Calculated properties

Task: estimate the r2SCAN meta-GGA result for SrPtSb (P-6m2) (+1.5% biaxial strain in the (0001) plane).
Answer: electronic density of states near the Fermi level (within about 0.2 eV) 0.462 states/eV per atom, average vF 6.485 10⁵ m/s and average in-plane stress (tensile positive) 2.860 GPa

Q: What does DFT (PBEsol) give for MnCoPd3Ni3 (P-4m2)?
A: The electronic density of states near the Fermi level (within about 0.2 eV) is 1.081 states/eV per atom, the spin polarization around the Fermi energy is -67.84 % and the maximum spin magnetic moment on a single atom is 3.578 μB.

Q: What does DFT (PBEsol) give for ordered Hf1.5Zr1.5AlN (Amm2) ((100)-plane biaxial strain: +1.2%)?
A: The electronic density of states near the Fermi level (within about 0.2 eV) is 0.522 states/eV per atom, the strain energy is 4.034 meV/atom and the average in-plane stress (tensile positive) is 3.323 GPa.

Q: What does DFT (PBE) give for a two-dimensional (2D) nanosheet of WReSe4?
A: The electronic density of states near the Fermi level (within about 0.2 eV) is 0.417 states/eV per atom.

Q: What does DFT (PBE) give for niobium nitride (Fm-3m) (at the lattice parameters of ZrN)?
A: The electronic density of states near the Fermi level (within about 0.2 eV) is 0.553 states/eV per atom, the average vF is 7.462 10⁵ m/s, the modulus of rigidity (Hill average) is 84.27 GPa, the Young's modulus (Voigt–Reuss–Hill average) is 217.8 GPa, the C11 is 339.5 GPa and the C12 is 92.14 GPa.
In the lab, unstrained NbN (Fm-3m) shows a shear modulus of 165 GPa (Voigt average of elastic constants measured by neutron scattering), a Young's modulus of 400 GPa (sound velocity), a C11 of 608 GPa (295 K, neutron scattering) and a C12 of 134 GPa (295 K, neutron scattering).

Task: estimate the DFT (PBEsol) result for Ti4CN3 (R-3m) ((0001)-plane biaxial strain: -1.5%).
Answer: electronic density of states near the Fermi level (within about 0.2 eV) 0.340 states/eV per atom, strain energy 8.234 meV/atom and average in-plane stress (tensile positive) -9.538 GPa

Task: estimate the DFT (PBE) result for LaTiO2S (P4/mmm).
Answer: electronic density of states near the Fermi level (within about 0.2 eV) 0.388 states/eV per atom

Task: estimate the DFT (PBEsol) result for NbIrCoAl (P4mm).
Answer: electronic density of states near the Fermi level (within about 0.2 eV) 0.631 states/eV per atom, polarization-averaged intraband plasma energy 5.558 eV, intraband plasma frequency ωp (E ∥ ab) 5.513 eV, ρ0λ averaged over transport directions 8.587 10⁻¹⁶ Ω m², bulk resistivity × MFP, basal plane 8.503 10⁻¹⁶ Ω m² and ρλ product along [001] 8.761 10⁻¹⁶ Ω m²

Q: What does DFT (PBEsol) give for breithauptite (nickel antimonide) (P63/mmc)?
A: The electronic density of states near the Fermi level (within about 0.2 eV) is 0.503 states/eV per atom.

Task: estimate the DFT (PBE) result for VFeNiGe (F-43m) (remark: doubtful).
Answer: electronic density of states near the Fermi level (within about 0.2 eV) 1.093 states/eV per atom, average vF 1.933 10⁵ m/s, spin polarization around the Fermi energy -41.22 % and maximum spin magnetic moment on a single atom 1.486 μB

Task: estimate the DFT-LDA result for In5PdSn2 (Pmm2).
Answer: electronic density of states near the Fermi level (within about 0.2 eV) 0.401 states/eV per atom

Q: What does TPSS give for CaAgScN2 (R3m)?
A: The electronic density of states near the Fermi level (within about 0.2 eV) is 0.530 states/eV per atom.